Simulation summary

## cubic Ba₂AgSb (space group Fm-3m), biaxial ε_∥ = -1%, (110) plane
HSE06@PBE results
calculated minimum direct energy gap: 0.931 eV

## Al2SiO5 (space group C2/c)
HSE06@PBE results
calculated electronic band gap: 7.9 eV
expt.: Al2SiO5 (Pnma): band gap 9.1 eV (single crystal, XPS valence edge plus core-level electron energy loss onset)

## tetragonal CaMnFeP₂ (space group I-4m2), (001)-plane biaxial strain: +2%, cell clamped out of plane
r²SCAN results
calculated electronic band gap: 0.0 eV

## orthorhombic BaCaSn₂O₆ (space group Amm2)
revPBE results
mean atomic volume: 15 Å³ per atom

## orthorhombic FeMnB₂ (space group Amm2)
r²SCAN results
remark: doubtful: it includes the strain energy of another functional's geometry
formation enthalpy: -0.4 eV per atom

## cubic dicobalt phosphide (space group Fm-3m), (001)-plane biaxial strain: +2.25%, cell clamped out of plane
PET-OMat-S (machine-learned potential) results
remark: without LO-TO splitting
highest-frequency Γ mode without LO–TO splitting: 366 cm^-1

## monoclinic Mg₂GeSiN₄ (space group Pc), uniaxially strained by +1.5% along [001]
HSE06@PBE results
calculated minimum direct energy gap: 4.697 eV

## RhCo4Ni (space group P3m1)
PET-OMat-S (machine-learned potential) results
formation enthalpy: 0.1 eV per atom

## VSeTe, freestanding sheet
LDA results
net magnetic moment μ: 0.1 μ_B/atom

## tetragonal ordered Ga₀.₅Al₀.₅P (space group P-4m2)
GGA-PBEsol results
remark: without LO-TO splitting
highest-frequency Γ mode without LO–TO splitting: 434 cm^-1

## rhombohedral LiCoOSe (space group R3m), P = 1.5 GPa
GGA-PBEsol results
harmonic mean of the directional hole effective masses: 3.206 m_0

## SrPbTi2S6 (space group P4/mmm), at 1 GPa
GGA-PBEsol results
D(E) averaged from about 0.2 eV below to about 0.2 eV above E_F: 0.288 states/eV per atom

## cubic Ba₂SrIrO₆ (space group Fm-3m), uniaxially strained by -3% along [001], zero transverse strain
GGA-PBEsol results
remark: not the ground state; doubtful
D(E) averaged from about 0.2 eV below to about 0.2 eV above E_F: 0.862 states/eV per atom
electron spin polarization in an energy window around E_F: 25.68 %

## cubic La₂TiMnS₆ (space group Fm-3m)
GGA-PBE results
remark: doubtful
electron spin polarization in an energy window around E_F: -19.62 %

## cubic Nb₃Pb (space group Pm-3m)
PET-OMAD-S (machine-learned potential) results
mean atomic volume: 19 Å³ per atom
expt.: Nb3Pb (Pm-3n): volume 18.96 Å³/atom (diffraction)

## orthorhombic BeGeCTe (space group I2₁2₁2₁), uniaxially strained by -2.4% along [100]
SCAN results
D(E) averaged from about 0.2 eV below to about 0.2 eV above E_F: 0.107 states/eV per atom

## monoclinic HfSnP₂Cl₂ (space group Pm), same cell size and shape as HfSnP₂Br₂
GGA-PBEsol results
D(E) averaged from about 0.2 eV below to about 0.2 eV above E_F: 0.327 states/eV per atom

## orthorhombic aluminum tantalate (space group Pbcn), uniaxially strained by +1% along [010]
PET-OMat-S (machine-learned potential) results
mean atomic volume: 10 Å³ per atom
expt.: unstrained AlTaO4 (Pbcn): volume 10.06 Å³/atom (diffraction)

## monoclinic Ga₂AlSbAs₂ (space group Cm)
HSE06@PBE results
calculated electronic band gap: 1.3 eV

## rhombohedral Li₂PTaO₆ (space group R3)
MACE-MPA-0+D3(BJ) (machine-learned potential) results
remark: without LO-TO splitting
highest-frequency Γ mode without LO–TO splitting: 828 cm^-1

## orthorhombic CsCu₂Cl₃ (space group Cmcm)
r²SCAN results
m_e*: 0.43 m_0

## tetragonal ordered In₀.₅Al₀.₅Sb (space group P-4m2)
HSE results
calculated electronic band gap: 1.1 eV

## tetragonal ordered PbS₀.₈Se₀.₂ (space group I-4m2)
GGA-PBEsol results
remark: doubtful
m_e*: 0.57 m_0

## cubic PdGeAs (space group F-43m), same cell size and shape as NiGeAs
LDA results
mean NN distance: 2.463 Å
mean distance between the palladium site and the 8 closest atoms: 2.463 Å

## alpha-Si3N4 (space group P31c)
r²SCAN+D4 results
calculated electronic band gap: 5.4 eV
expt.: optical gap 5.6 eV (powder, diffuse reflectance edge)

## trigonal Mg₆S₃SeTe₂ (space group P3m1)
HSE06@PBE results
calculated minimum direct energy gap: 2.118 eV

## tetragonal germanium dioxide
LDA results
remark: doubtful: it includes the strain energy of another functional's geometry
formation enthalpy: -2.0 eV per atom
expt.: formation enthalpy -138.6 kcal/mol (tetragonal, 298 K)

## tungsten disulfide, freestanding sheet, under an in-plane biaxial strain of +0.8%
GGA-PBE results
calculated electronic band gap: 1.6 eV

## trigonal NiCoPd (space group P3m1)
SevenNet-0 (machine-learned potential) results
bulk modulus B_0: 202 GPa

## GeSi3O8 (space group C2), +1.6% uniaxial strain along [010]
GGA-PBE results
calculated electronic band gap: 4.9 eV

## monoclinic SnHgSe₂ (space group Cm)
PET-OMat-S+D3(BJ) (machine-learned potential) results
G_Hill: 12.20 GPa
aggregate Young's modulus Y (VRH): 31.56 GPa
Poisson's ratio (Voigt–Reuss–Hill average): 0.293

## orthorhombic MgCuO₂ (space group Amm2), same cell size and shape as MgSnO₂
PBE+D3(BJ) results
net magnetic moment μ: 0.2 μ_B/atom